Calculated properties

Compound, Symmetry, Case, Theory, Remark, Highest optical phonon frequency at Γ [cm⁻¹], observed
PbAl2Si2O8, P-3, -, hybrid DFT (HSE06), without LO-TO splitting, 1176, -
L10 AuCu, -, uniaxially strained by -2.4% along [001], hybrid DFT (HSE06), without LO-TO splitting, 189, -
GaBAs2, P3m1, -1.2% biaxial strain in the (0001) plane, DFT-PBEsol, without LO-TO splitting, 629, -
hafnium zinc nitride (Hf₂ZnN), No. 194, 1.5 GPa, DFT (r2SCAN), without LO-TO splitting, 548, -
Nb-Ni compound NbNi₅, No. 216, -, PET-OMat-S (machine-learned potential), without LO-TO splitting, 439, -
Ti3Rh, Cmcm, -, DFT-PBEsol, without LO-TO splitting, 310, -
lead iron iodide (PbFe₂I₆), No. 12, -, r2SCAN+rVV10, without LO-TO splitting, 166, -
kesterite-type Cu₂ZnSnSe₄, -, +4.5% shear deformation between [110] and [001], vdW-DF2, without LO-TO splitting, 190, "unstrained Cu2ZnSnSe4 (I-4): highest zone-centre phonon = 236 cm⁻¹ (powder, Raman)"
Mg-Hf-Zn-Ga compound MgHfZnGa, No. 47, "biaxial ε_∥ = +0.75%, (010) plane", DFT-PBEsol, without LO-TO splitting, 292, -
indium vanadium oxide (InVO₄), No. 88, cell parameters taken from ScVO₄, DFT (r2SCAN), doubtful: two programs disagree under PBEsol; without LO-TO splitting, 860, unstrained InVO4 (Cmcm): highest zone-centre phonon = 918 cm⁻¹ (Raman)
L10 MnNi, No. 123, -, hybrid DFT (HSE06), without LO-TO splitting, 256, -
beryllium zinc sulfide (BeZnS₂), No. 26, -, DFT-PBEsol, without LO-TO splitting, 582, -
Ga₄As₂BiP, No. 82, "biaxial ε_∥ = +1.6%, (110) plane", vdW-DF2, without LO-TO splitting, 267, -
chalcopyrite CdSnAs2, I-42d, -0.8% biaxial strain in the (110) plane, DFT-PBEsol, without LO-TO splitting, 226, -
Zn₂SnSiAs₄, No. 121, 1 GPa, DFT (LDA), without LO-TO splitting, 417, -
cesium gold gallium hydride (Cs₂AuGaH₆), No. 8, -, PET-OMat-S (machine-learned potential), doubtful: it relaxed to a cell whose proportions differ from the given one's by over 8%; without LO-TO splitting, 2022, -